DFT results

formula; symmetry; system; functional; mean atomic volume [Å^3/atom]; experimental value
PtPd2; Cmcm, no. 63; -; PET-OMat-S (machine-learned potential); 15.3; -
Sc3Ag2; P-3m1, no. 164; -; DFT-PBEsol; 21.9; -
ZrPbO4; I-4m2, no. 119; -; DFT (r2SCAN); 15.2; -
PdCu4; I4/m, no. 87; -; DFT-PBEsol; 12.0; PdCu4 (P42/m): volume = 12.44 Å³/atom (diffraction)
Hf2CSb; P63/mmc, no. 194; -; LAK; 17.7; -
LuPO4; P4/nbm, no. 125; -; DFT-PBEsol; 10.3; LuPO4 (I41/amd): volume = 11.44 Å³/atom (298 K, diffraction)
Sb2Se3; Fdd2, no. 43; -; TPSS; 31.8; Sb2Se3 (Pnma): volume = 26.92 Å³/atom (diffraction)
Fe2IrZn; P4/mmm, no. 123; -; hybrid DFT (HSE06); 13.3; -
GaAl2InAs2PSb; Pm, no. 6; -; DFT-PBEsol; 24.9; -
BaSr2Pb3S6; C2/m; -; DFT-PBEsol; 27.1; -
Sc2AlN3; Immm, no. 71; ε_[010] = +2.4%, uniaxial; hybrid DFT (HSE06); 10.5; -
MgAg2GeS4; I-4; -; r2SCAN+D3(BJ)-ATM; 22.1; -